Computed values

SevenNet-0 (machine-learned potential) predicts that Fe2CoPd (space group P-6m2) (remark: without LO-TO splitting) has a highest zone-center phonon of 260 cm⁻¹. Stillinger-Weber (force field) predicts that ZnCdSSe (space group No. 160) (remark: without LO-TO splitting) has a highest zone-center phonon of 425 cm⁻¹. SevenNet-l3i5 (machine-learned potential) gives Mg<sub>2</sub>Hg<sub>3</sub>O<sub>5</sub> (magnesium mercury oxide) (space group No. 44) (remark: without LO-TO splitting) a highest zone-center phonon of 486 cm⁻¹. MACE-MPA-0 (machine-learned potential) predicts that LaGdO2Te (space group P3m1) (remark: without LO-TO splitting) has a highest zone-center phonon of 372 cm⁻¹. PET-OMat-S (machine-learned potential) gives AgAu<sub>2</sub>N (silver gold nitride) (space group No. 123) (under biaxial strain of +1% in the (001) plane, other dimensions fixed) (remark: without LO-TO splitting) a highest zone-center phonon of 440 cm⁻¹. PET-OMAD-S (machine-learned potential) gives HfPt<sub>3</sub>Si<sub>4</sub> (hafnium platinum silicide) (space group No. 6) (remark: without LO-TO splitting) a highest zone-center phonon of 386 cm⁻¹. SevenNet-l3i5 (machine-learned potential) gives InAlAsBi (space group No. 160) (lattice fixed to that of InAlAsSb) (remark: without LO-TO splitting) a highest zone-center phonon of 324 cm⁻¹. PET-MAD-S 1.6 (machine-learned potential) gives Pb<sub>2</sub>ZnTe<sub>3</sub> (lead zinc telluride) (space group No. 119) (remark: without LO-TO splitting) a highest zone-center phonon of 165 cm⁻¹. EAM (force field) gives intermetallic Ni<sub>2</sub>Pd (space group No. 187) (remark: without LO-TO splitting) a highest zone-center phonon of 282 cm⁻¹. SevenNet-0+D3(BJ) (machine-learned potential) predicts that LaScY<sub>2</sub>O<sub>6</sub> (lanthanum scandium yttrium oxide) (space group No. 146) (remark: without LO-TO splitting) has a highest zone-center phonon of 582 cm⁻¹. PET-OMAD-S (machine-learned potential) gives InGa<sub>4</sub>N<sub>5</sub> (indium gallium nitride) (space group No. 160) (remark: without LO-TO splitting) a highest zone-center phonon of 707 cm⁻¹. MACE-MPA-0+D3(BJ) (machine-learned potential) gives Cu2InGaO4 (space group P-3m1) (+2.4% biaxial strain in the (0001) plane) (remark: without LO-TO splitting) a highest zone-center phonon of 672 cm⁻¹. PBEsol+D3 gives Al<sub>2</sub>GaAs<sub>3</sub> (aluminum gallium arsenide) (space group No. 119) (+3% (110) biaxial strain) (remark: without LO-TO splitting) a highest zone-center phonon of 384 cm⁻¹. Experiment gives unstrained BiVO4 (I41/amd) a highest zone-centre phonon of 858 cm⁻¹ (Raman). DFT-PBE gives tetragonal zircon BiVO4 (space group I41/amd) (+2.4% uniaxial strain along [110]) (remark: without LO-TO splitting) a highest zone-center phonon of 835 cm⁻¹. SevenNet-0+D3(BJ) (machine-learned potential) gives BaSi<sub>2</sub>O<sub>5</sub> (space group No. 12) (remark: without LO-TO splitting) a highest zone-center phonon of 1006 cm⁻¹. rVV10 gives delta′-NbN (space group No. 194) (remark: without LO-TO splitting) a highest zone-center phonon of 627 cm⁻¹. Experiment gives unstrained SiC (3-layer polytype, F-43m) a highest zone-centre phonon of 795 cm⁻¹ (Raman). DFT-PBEsol gives 4H-SiC (space group P63mc) (+2% biaxial strain in the (11-20) plane) (remark: without LO-TO splitting) a highest zone-center phonon of 865 cm⁻¹. MACE-MPA-0 (machine-learned potential) predicts that intermetallic Au<sub>4</sub>In<sub>5</sub>Ga<sub>3</sub> (space group No. 215) (remark: without LO-TO splitting) has a highest zone-center phonon of 148 cm⁻¹. WC gives Ge<sub>4</sub>SSe<sub>2</sub>Te (space group No. 25) (remark: without LO-TO splitting) a highest zone-center phonon of 227 cm⁻¹. PET-OMat-S (machine-learned potential) predicts that ZrCrN<sub>2</sub> (zirconium chromium nitride) (space group No. 164) (remark: not the ground state; without LO-TO splitting) has a highest zone-center phonon of 566 cm⁻¹. DFT (LDA) gives intermetallic MoCu (space group No. 123) (remark: without LO-TO splitting) a highest zone-center phonon of 263 cm⁻¹. SevenNet-0 (machine-learned potential) gives Y4AlN5 (space group I4/mmm) (remark: without LO-TO splitting) a highest zone-center phonon of 758 cm⁻¹. SevenNet-l3i5 (machine-learned potential) predicts that Hf3Ti5N8 (space group P-4m2) (remark: without LO-TO splitting) has a highest zone-center phonon of 576 cm⁻¹. DFT (LDA) gives intermetallic ScNiBi (space group No. 216) (lattice fixed to that of ScNiSb) (remark: without LO-TO splitting) a highest zone-center phonon of 257 cm⁻¹. SevenNet-0+D3(BJ) (machine-learned potential) gives ZrTiS<sub>4</sub> (zirconium titanium sulfide) (space group No. 164) (remark: without LO-TO splitting) a highest zone-center phonon of 337 cm⁻¹. Experimentally, CuCl (F-43m) has a highest zone-centre phonon of 173 cm⁻¹ (single crystal, 80 K, Raman). PET-OMAD-S (machine-learned potential) predicts that wurtzite CuCl (space group P63mc) (remark: without LO-TO splitting) has a highest zone-center phonon of 275 cm⁻¹. SevenNet-0+D3(BJ) (machine-learned potential) gives TaZnSbO<sub>6</sub> (space group No. 216) (remark: without LO-TO splitting) a highest zone-center phonon of 969 cm⁻¹. DFT-PBEsol gives PbFBr (space group No. 129) (remark: without LO-TO splitting) a highest zone-center phonon of 263 cm⁻¹. DFT-PBE gives NbKO<sub>2</sub>S (space group No. 99) (+3% (001) biaxial strain) (remark: without LO-TO splitting) a highest zone-center phonon of 462 cm⁻¹. PET-OMat-S (machine-learned potential) gives InGa<sub>3</sub>AlP<sub>5</sub> (indium gallium aluminum phosphide) (space group No. 160) (remark: without LO-TO splitting) a highest zone-center phonon of 441 cm⁻¹. DFT-PBEsol predicts that Li<sub>2</sub>TiWO<sub>6</sub> (lithium titanium tungsten oxide) (space group No. 146) (remark: without LO-TO splitting) has a highest zone-center phonon of 824 cm⁻¹. PET-MAD-S 1.6 (machine-learned potential) predicts that TiNbSi<sub>4</sub> (titanium niobium silicide) (space group No. 22) (remark: without LO-TO splitting) has a highest zone-center phonon of 410 cm⁻¹.